Computed values

## Ga<sub>2</sub>AlP<sub>3</sub> (space group P3m1), (0001) in-plane biaxial strain of +2%
DFT (r2SCAN) results
E<sub>strain</sub>: 9.996 meV atom⁻¹
average in-plane stress (σ<sub>xx</sub> + σ<sub>yy</sub>)/2 (tensile > 0): 3.843 GPa

## ordered InP<sub>0.25</sub>Sb<sub>0.75</sub> (space group Pmm2), +1.2% [001] uniaxial strain
DFT (PBEsol) results
longest Sb–neighbour distance in the first coordination sphere: 2.847 angstrom
⟨ε<sub>⊥</sub>⟩: -0.420 %

## TiNb<sub>3</sub>WC<sub>5</sub> (space group R3m)
DFT (r2SCAN) results
remark: doubtful: it includes the strain energy of another functional's geometry
enthalpy of formation: -0.6 eV/atom

## GaAlN2 (space group P3m1), P3m1 order with 50% unlike pairs
DFT (PBE) results
energy measured from that of the P3m1 ordering with an unlike-pair fraction of 25%: 1.140 meV atom⁻¹

## Li<sub>4</sub>AlGa<sub>3</sub>O<sub>8</sub> (space group P1), (001) in-plane biaxial strain of +2.4%
DFT (PBEsol) results
E<sub>strain</sub>: 5.941 meV atom⁻¹
average in-plane stress (σ<sub>xx</sub> + σ<sub>yy</sub>)/2 (tensile > 0): 4.035 GPa

## ZrSnS<sub>3</sub>Te (space group P3m1), (0001) in-plane biaxial strain of -1.5%
PBE+D3(BJ) results
strain perpendicular to the (0001) plane: 1.145 %

## ordered Na<sub>0.5</sub>Li<sub>0.5</sub>Br (space group P4/mmm)
PET-MAD-S 1.6 (machine-learned potential) results
polycrystalline shear modulus in the Voigt-Reuss-Hill approximation: 14.79 GPa
isotropic Young's modulus in the Voigt–Reuss–Hill (VRH) scheme: 36.90 GPa
elastic tensor component C<sub>11</sub>: 42.94 GPa
elastic tensor component C<sub>12</sub>: 17.51 GPa
elastic tensor component C<sub>13</sub>: 12.18 GPa
elastic tensor component C<sub>33</sub>: 49.52 GPa

## Ni<sub>8</sub>CP (space group P4/mmm)
DFT (PBEsol) results
electronic density of states near the Fermi level (within about 0.2 eV): 1.384 states/eV per atom
near-E<sub>F</sub> spin polarization: -38.10 %
largest local spin magnetic moment μ<sub>spin</sub>: 0.700 μB

## CsCl-type lithium auride
DFT (PBEsol) results
electronic density of states near the Fermi level (within about 0.2 eV): 0.245 states/eV per atom
Fermi-surface average of v<sub>F</sub>: 11.10 10⁵ m/s

## In<sub>4</sub>NPAs<sub>2</sub> (space group Cm), (001) in-plane biaxial strain of -1%
DFT (PBEsol) results
calculated band-gap energy: 0.0 eV

## GeBiInTe<sub>4</sub>, sheet
HSE06@PBE results
remark: doubtful
electron affinity (EA): 4.7 eV

## InFeCrO<sub>4</sub> (space group R3m)
DFT (PBE) results
total magnetic moment per atom: 1.1 μ_B/atom

## KTaO3 (space group Pm-3m), -2.4% biaxial strain in the (001) plane
SCAN results
volume per atom: 12 Å^3/atom
experiment: unstrained KTaO3 (Pm-3m): volume = 12.69 Å³/atom (298 K, diffraction)

## rubidium bromide (space group F-43m)
DFT (PBEsol) results
static ε<sub>r</sub>: 3
experiment: RbBr (Fm-3m): static permittivity = 5 (at 2 MHz)

## NbTi3Si2Ge2 (space group Pmmm), +1.5% uniaxial strain along [001]
DFT (r2SCAN) results
electronic density of states near the Fermi level (within about 0.2 eV): 0.555 states/eV per atom
E<sub>strain</sub>: 1.843 meV atom⁻¹
uniaxial stress (+ tensile, − compressive): 2.252 GPa

## Nb<sub>3</sub>Mo<sub>3</sub>PtAl (space group R3), +1% [0001] uniaxial strain
DFT (r2SCAN) results
electronic density of states near the Fermi level (within about 0.2 eV): 1.211 states/eV per atom

## zirconium nitride (space group P6<sub>3</sub>/mmc), with the lattice vectors of TaN
DFT (PBEsol) results
incompressibility: 411 GPa
experiment: unstrained ZrN (Fm-3m): bulk modulus = 248 GPa

## YGaN<sub>2</sub> (space group P-4m2)
DFT (PBEsol) results
incompressibility: 137 GPa

## La<sub>2</sub>RuAlO<sub>6</sub> (space group P4/mmm)
SevenNet-0 (machine-learned potential) results
remark: without LO-TO splitting
top zone-centre optical mode: 724 cm-1

## MgGeO<sub>2</sub> (space group P4mm)
DFT-LDA results
volume per atom: 14 Å^3/atom

## BaSrCuO<sub>3</sub> (space group Imm2), (001) in-plane biaxial strain of -1%
DFT (PBE) results
E<sub>strain</sub>: 1.643 meV atom⁻¹
average in-plane stress (σ<sub>xx</sub> + σ<sub>yy</sub>)/2 (tensile > 0): -1.514 GPa

## ZnSiPBi (space group R3m), at 0.5 GPa
DFT (PBE) results
remark: doubtful: the k-mesh, or the interpolation on it, may be too coarse
DOS at the Fermi level: 0.660 states/eV per atom
Fermi-surface average of v<sub>F</sub>: 5.208 10⁵ m/s

## LaSi<sub>2</sub>NbO<sub>8</sub> (space group I-4m2)
MACE-MPA-0 (machine-learned potential) results
wavenumber of the lowest-lying optical phonon at the Brillouin zone centre (negative if imaginary): 103.2 cm-1

## AlGa<sub>3</sub>Sb<sub>3</sub>As (space group Cm)
DFT (PBEsol) results
remark: without LO-TO splitting
top zone-centre optical mode: 344 cm-1

## HfTaNb2N4 (space group C2/m)
PET-OMat-S (machine-learned potential) results
wavenumber of the lowest-lying optical phonon at the Brillouin zone centre (negative if imaginary): 21.43 cm-1

## cristobalite-type boron arsenate (space group I-4), (110) biaxial strain, ε<sub>∥</sub> = +1.5%, ε<sub>⊥</sub> = 0
DFT (PBEsol) results
remark: without LO-TO splitting
top zone-centre optical mode: 941 cm-1

## La2AgZnSb4 (space group P-4m2), -3% biaxial strain in the (001) plane
RPBE results
volume per atom: 27 Å^3/atom

## Ge<sub>6</sub>SSe<sub>2</sub>Te<sub>3</sub> (space group C2)
PW91 results
calculated min. direct gap: 0.256 eV

## ordered Ga<sub>0.4</sub>Al<sub>0.6</sub>As (space group C2)
PET-OMat-S (machine-learned potential) results
volume per atom: 24 Å^3/atom

## AgTlI2 (space group I4/mcm), +1% biaxial strain in the (001) plane, other dimensions held
DFT (PBEsol) results
remark: without LO-TO splitting
top zone-centre optical mode: 135 cm-1

## hafnium nitride (space group P6<sub>3</sub>/mmc), starting from the P63/mmc structure
DFT (PBEsol) results
enthalpy of formation: -2.0 eV/atom
experiment: HfN (Fm-3m): formation enthalpy = -368.84 kJ/mol, or -1.9114 eV/atom (298 K)

## bismuth, sheet
HSE06@PBE results
calculated band-gap energy: 1.0 eV